crystal & symmetry & system & theory & remark & result & experiment \\
\hline
Sn2Co3Sb & P4/mmm & - & r²SCAN & doubtful & density of states within about 0.2 eV of the Fermi level 0.365 states/eV per atom & - \\
LiRuC2O6 & R-3 & - & PET-OMat-S (machine-learned potential) & - & volume 9.6 Å³/atom & - \\
Ni4Pt4Cu & I4/mmm & -3% biaxial strain in the (110) plane & PBEsol & - & density of states within about 0.2 eV of the Fermi level 1.602 states/eV per atom; spin polarisation near the Fermi level -50.22 %; largest spin moment on one atom 0.614 μB; energy relative to the unstrained cell 20.09 meV/atom; mean in-plane stress, positive in tension -8.967 GPa & - \\
CTe2 & P42/mnm & - & M08-SO & - & calculated smallest direct gap 3.790 eV & - \\
GaPdMg & I4mm & - & WC & - & density of states within about 0.2 eV of the Fermi level 0.281 states/eV per atom; mean Fermi velocity 8.733 10⁵ m/s; shear modulus (Hill average) 39.64 GPa; Young's modulus (Hill average) 103.6 GPa; elastic constant C11 125.1 GPa; elastic constant C12 95.82 GPa & - \\
Pd7Mo & P-6m2 & - & r²SCAN & - & calculated band gap 0.00 eV & - \\
Cd4NiIrBa2 & Amm2 & - & LDA & - & density of states within about 0.2 eV of the Fermi level 0.554 states/eV per atom & - \\
Al5B2P5As2 & Imm2 & - & MACE-MPA-0 (machine-learned potential) & - & shear modulus (Hill average) 39.85 GPa; Young's modulus (Hill average) 104.4 GPa; Poisson's ratio (Hill average) 0.310; Vickers hardness (empirical estimate) 6.017 GPa; longitudinal speed of sound in a polycrystal 7.052 km/s; transverse speed of sound in a polycrystal 3.699 km/s & - \\
VPt2Se6 & P-3m1 & - & rev-vdW-DF2 & - & density of states within about 0.2 eV of the Fermi level 0.405 states/eV per atom; spin polarisation near the Fermi level 67.81 %; largest spin moment on one atom 1.461 μB & - \\
C6H14O5 & C2 & at 6 GPa & rVV10 & doubtful & hole mass (harmonic mean over directions) 2.037 m_e & - \\
ScP (scandium phosphide) & P63/mmc & input structure: wurtzite (B4) & PBEsol & - & formation energy -1.29 eV/atom & ScP (Fm-3m): formation enthalpy -343 kJ/mol (298 K, Knudsen effusion at 1767-2209 K) \\
AlAuCu2 & P4/mmm & - & AM05 & - & calculated band gap 0.00 eV & - \\
InAu & Pnma & uniaxially strained by +3.6% along [100] & PBEsol & - & density of states within about 0.2 eV of the Fermi level 0.309 states/eV per atom; uniaxial stress, positive in tension 0.345 GPa & - \\
Zr3HfSe6Te2 & P3m1 & at 1.5 GPa & rev-vdW-DF2 & - & volume 25.2 Å³/atom & - \\
PdNiSr2Se4 & C2/m & - & r²SCAN & - & lattice constant a 10.47 Å; lattice constant b 6.962 Å; lattice constant c 5.570 Å; density 5.368 g/cm³; mean distance to the nearest neighbour 2.568 Å; β of the conventional cell 91.32 ° & - \\
In5AlSb3As3 & P3m1 & - & r²SCAN & - & bulk modulus 51 GPa & - \\
Ga2Cu4AgLiS8 & Amm2 & (010) biaxial strain, ε = +2% & r²SCAN & - & volume 19.2 Å³/atom & - \\
Ga4SeS3 & Cm & - & PET-MAD-S 1.6+D3(BJ) (machine-learned potential) & - & volume 22.2 Å³/atom & - \\
C13H10N4O5 & C2 & at 0.5 GPa & r²SCAN-L & - & calculated band gap 1.84 eV & - \\
Ga2Ba3Ge2 & Immm & - & HSE06 & - & bulk modulus 36 GPa & - \\
AuSbO2 & C2/m & - & r²SCAN & - & mean electron effective mass 0.71 m_e & - \\
PdPt2Co & P4/mmm & uudd state & WC & - & net magnetic moment 0.00 μB/atom & - \\
Co3MnHf2 & R-3m & (0001) biaxial strain, ε = -1.5% & r²SCAN & - & net magnetic moment 0.90 μB/atom & - \\
NiPtFe3Mn & Pmm2 & at 5 GPa & PBEsol & doubtful & volume 11.4 Å³/atom & - \\
Li4BaP2 & R-3m & - & SCAN+rVV10 & doubtful: the cell isn't fully relaxed & calculated smallest direct gap 1.713 eV & - \\
CrPt5 & Pm & on the lattice of CrAu5 & PBEsol+DMFT & - & largest lasting moment of a d shell in the paramagnet 3.958 μB; largest instantaneous moment of a d shell 4.108 μB & - \\
BiPdRh & P4/nmm & - & PBEsol & - & volume 18.3 Å³/atom & - \\
MnAg2TeO6 & R3 & - & r²SCAN & - & lattice constant a 5.115 Å; lattice constant c 16.81 Å; density 6.462 g/cm³; mean distance to the nearest neighbour 2.005 Å & - \\
TiSnSSe3 & Pm & - & HSE06 & - & density of states within about 0.2 eV of the Fermi level 0.100 states/eV per atom & - \\
PtLa2As2 & P63/mmc & (0001) in-plane biaxial strain of +3%, no out-of-plane cell relaxation & r²SCAN & - & density of states within about 0.2 eV of the Fermi level 0.072 states/eV per atom; energy relative to the unstrained cell 31.59 meV/atom; mean in-plane stress, positive in tension 6.239 GPa & - \\
Ga2Fe & Fddd & - & PBE0 & doubtful: the step to a band edge, which was taken from another method's bands, may not hold here & calculated band gap 1.22 eV & - \\
Ruddlesden–Popper bilayer strontium ruthenate & I4/mmm & (110) in-plane biaxial strain of +2%, no out-of-plane cell relaxation & r²SCAN & - & density of states within about 0.4 eV of the Fermi level 0.273 states/eV per atom; spin polarisation near the Fermi level -81.24 %; largest spin moment on one atom 1.269 μB; mean in-plane stress, positive in tension 6.364 GPa & - \\